Sn2SSe(11-20) slab in R-3m, No. 166, 4.2 Å film; HSE06; theoretical bandgap energy 1.90 eV
Hf2TiSe6 in R-3, No. 148; r2SCAN (remark: doubtful: the gap is so narrow that the bands may be crossed or inverted); theoretical bandgap energy 0.13 eV
ZnAl2O4 spinel; mBJ; theoretical bandgap energy 5.84 eV
Hf2TiS6 in C2/m, No. 12, freestanding sheet, 1 layer; GLLB-SC; theoretical bandgap energy 1.43 eV
brookite TiO2 in Pbca; HSE06; theoretical bandgap energy 3.83 eV [measured: band gap = 3.3 eV (brookite, approximate value)]
α-MoSi2(001) slab in I4/mmm, No. 139, 11.8 Å film; WC; theoretical bandgap energy 0.00 eV
SnSSe in P63mc, No. 186, freestanding sheet, 4 layers; MS2; theoretical bandgap energy 0.70 eV [measured: SnSSe (alloy, P-3m1): band gap = 1.59 eV (nanostructure, diffuse reflectance)]
1T-TaS2, freestanding sheet, 2 layers; r2SCAN+D3(BJ); theoretical bandgap energy 0.00 eV